Calculated properties

[HSE06@PBE] tin(II) fluoride (SnF2) (P4_12_12), (001) face, 8.5 Å slab: calculated electronic band gap = 4.84 eV
[SevenNet-l3i5 (machine-learned potential)] TiSi2O6 (C222), neutral vacant O site (VO) (next to 1 Si and 1 Ti), vs. pure elements, 36 atoms/cell: formation energy E_f = 5.68 eV
[PET-OMat-S (machine-learned potential)] Mg4S3Te (Pm), Sb substituting for Te (SbTe) (site 2 of 2), substitution level 1/4: substitution energy E_sub = 2.02 eV
[HSE06 hybrid DFT] cuprite (dicopper oxide), (111) face, 10.0 Å slab: CBM depth below vacuum = 3.88 eV [measured: Cu2O (cuprite, Pn-3m): electron affinity = 3.1 eV (300 K, approximate)]
[DFT-LDA] δ-gallium(II) selenide, two-dimensional crystal, 1L: CBM depth below vacuum = 3.78 eV [measured: GaSe (phase not stated): electron affinity = 3.35 eV]
[DFT (PBEsol)] NiGe, (001) film, about 12 Å thick: a = 3.429 angstrom, b = 5.323 angstrom, mean nearest-neighbour (NN) spacing = 2.329 angstrom, vertical distance between the top and bottom atoms = 10.28 angstrom
[rev-vdW-DF2] Ge2BiSb3Te8 (Pm): a = 7.462 angstrom, b = 4.297 angstrom, lattice constant c = 14.00 angstrom
[DFT-LDA] HgZnPt2Si4 (P-3m1): near-Fermi-level density of states (DOS, window half-width ≈ 0.4 eV) = 0.363 states/eV per atom
[HSE06 hybrid DFT] 2H-tungsten disulphide, two-dimensional crystal, 2-layer slab: E_vac − E_VBM = 5.77 eV [measured: WS2 (R3m): ionisation energy = 5.74 eV (film, 1 layer)]
[RPBE] Zn3MgTe4 (P-43m): hole effective mass mh* harmonically averaged over directions = 0.239 m₀, energy relative to the composition-weighted average of ZnTe and MgTe in their F-43m forms = 12.10 meV per atom
[DFT-LDA] Hf2TiN3 (C2/m), Cl substituting for N (site 2 of 2), 1 in 15 (remark: doubtful: it includes the strain energy of another functional's geometry): substitution energy E_sub = 5.14 eV
[DFT (PBEsol)] lithium nitride hydride (Li4NH) (I4_1/a), (001) face, 4.9 Å slab: E_vac − E_VBM = 2.58 eV
[r2SCAN meta-GGA] NbTa2Ge4Si2 (C222): average volume per atom = 15.5 Å^3/atom
[HSE06 hybrid DFT] Ga3AlN4, two-dimensional crystal: calculated electronic band gap = 3.62 eV
[optB88-vdW] WNbSSe3 (P3m1), neutral vacant Se site (VSe) (site 2 of 3), calculated in a cell of 24 atoms: near-Fermi-level density of states (DOS, window half-width ≈ 0.4 eV) = 0.474 states/eV per atom
[WC] C15 Mo2Zr (Fd-3m): near-Fermi-level density of states (DOS, window half-width ≈ 0.4 eV) = 0.644 states/eV per atom
[HSE06@PBE] α-GeTe (R3m), (11-20) surface, 10.4 Å film: E_vac − E_VBM = 4.93 eV
[PET-MAD-S 1.6 (machine-learned potential)] Ge2BiSbTe5(010) surface (Cm), 6.1 Å slab: surface energy σ = 0.09 J m-2
[DFT (PBEsol)] Sn2ZrHfO8 (P-1): Sn–neighbour distance averaged over the 6 closest atoms = 2.072 angstrom
[optB88-vdW] In2AlGa3N6 (P31m): electron effective mass m* = 0.15 m₀
[DFT (PBEsol)] ZnMgO2 (P3m1), neutral H interstitial defect (H_i), -1.5% biaxial strain in the (0001) plane, 36-atom supercell: largest displacement magnitude among host-lattice atoms = 0.358 angstrom
[DFT (PBE)] MgZn2S2Se (P3m1), neutral Mg vacancy, 24-atom cell (remark: doubtful: the moment doesn't fit the electron count, so bands are partly filled on this k-mesh): net magnetic moment of the simulation cell (spin only) = 1.288 μ_B, largest on-site spin moment = 0.144 μ_B
[rev-vdW-DF2] Pb2SSe (R-3m), (11-20) surface, 8.6 Å film: surface energy σ = 0.43 J m-2
[DFT-LDA] InGaP2 (P3m1), neutral In vacancy (site 1 of 2), 32-atom cell: average nearest-neighbor outward relaxation at the defect site = -0.292 angstrom, largest displacement magnitude among host-lattice atoms = 0.346 angstrom
[rev-vdW-DF2] 1T-HfS2 (P-3m1), sheet, 2 layers: calculated electronic band gap = 1.24 eV [measured: bulk HfS2 (1T layered, P-3m1): band gap = 2.0 eV]
[DFT (PBEsol)] AlSc2N3(001) surface (Immm), 18.5 Å slab (remark: doubtful: it includes the strain energy of another functional's geometry): surface energy σ = 2.80 J m-2
[HSE03] AgLi3Cl3Br (I4mm): calculated electronic band gap = 3.60 eV
[DFT (PBEsol)] PbSrCl4(11-20) surface (R-3m), 10.0 Å slab (remark: doubtful: it includes the strain energy of another functional's geometry): surface energy σ = 0.22 J m-2
[DFT (PBE)] Pd (Fm-3m), neutral Pd vacancy, 27-atom cell (remark: doubtful): near-Fermi-level density of states (DOS, window half-width ≈ 0.4 eV) = 1.560 states/eV per atom
[SevenNet-l3i5 (machine-learned potential)] D022-Ga3Ti: average volume per atom = 15.9 Å^3/atom [measured: volume = 15.67 Å³/atom (diffraction)]
[r2SCAN meta-GGA] Mo2S3Se, sheet (remark: doubtful): hole effective mass mh* harmonically averaged over directions = 2.891 m₀
[PBE+D3(BJ)] MoW2TaS8 (Pmm2): formation energy = -1.02 eV per atom